{"compound": "ordered In0.25Ga0.75P", "space_group": "Pm", "system": "at p = 6 GPa", "method": "PBE0", "average volume per atom [A^3/atom]": 20.3}
{"compound": "ZnLaSi", "space_group": "P4/nmm", "method": "revTPSS", "average volume per atom [A^3/atom]": 21.8}
{"compound": "zinc blende Si0.5Ge0.5", "space_group": "F-43m", "system": "at p = 4.5 GPa", "method": "PET-OMAD-S (machine-learned potential)", "average volume per atom [A^3/atom]": 20.1}
{"compound": "ordered Mg0.5Zn0.5Te", "space_group": "P-4m2", "system": "+1.5% biaxial strain parallel to (100)", "method": "DFT (PBEsol)", "average volume per atom [A^3/atom]": 31.1}
{"compound": "Ga2ZrGe", "space_group": "P4/mmm", "method": "hybrid DFT (HSE06)", "average volume per atom [A^3/atom]": 17.4}
{"compound": "GaZnLa2", "space_group": "Pmm2", "method": "PET-MAD-S 1.6 (machine-learned potential)", "average volume per atom [A^3/atom]": 25.2}
{"compound": "InAlBP3", "space_group": "Cm", "system": "-1.2% uniaxial strain along [010]", "method": "PBEsol+D3", "average volume per atom [A^3/atom]": 18.3}
{"compound": "Al5Mn", "space_group": "P-62m", "system": "+0.5% biaxial strain parallel to (0001)", "method": "PET-OMat-S (machine-learned potential)", "average volume per atom [A^3/atom]": 14.5}
{"compound": "PbCd3S4", "space_group": "I-42m", "method": "DFT (LDA)", "average volume per atom [A^3/atom]": 25.9}
{"compound": "Cu2Au7", "space_group": "P-31m", "method": "PET-OMat-S (machine-learned potential)", "average volume per atom [A^3/atom]": 16.8}
{"compound": "MgPd3", "space_group": "R-3m", "method": "hybrid DFT (HSE06)", "average volume per atom [A^3/atom]": 15.3}
{"compound": "Al3Ni5", "space_group": "Cmmm", "system": "+1% biaxial strain parallel to (100)", "method": "r²SCAN+rVV10", "average volume per atom [A^3/atom]": 11.3}
{"compound": "Al3P2As", "space_group": "I-4m2", "system": "+3% biaxial strain parallel to (001)", "method": "DFT (PBEsol)", "average volume per atom [A^3/atom]": 21.8}
{"compound": "Sc5LuN6", "space_group": "P-3m1", "method": "BEEF-vdW", "average volume per atom [A^3/atom]": 11.9}
{"compound": "PdAs2", "space_group": "Pa-3", "method": "DFT (LDA)", "average volume per atom [A^3/atom]": 17.5, "experiment": "volume = 17.87 Å³/atom (diffraction)"}
{"compound": "CdMgS2", "space_group": "R3m", "method": "DFT (PBEsol)", "average volume per atom [A^3/atom]": 23.6}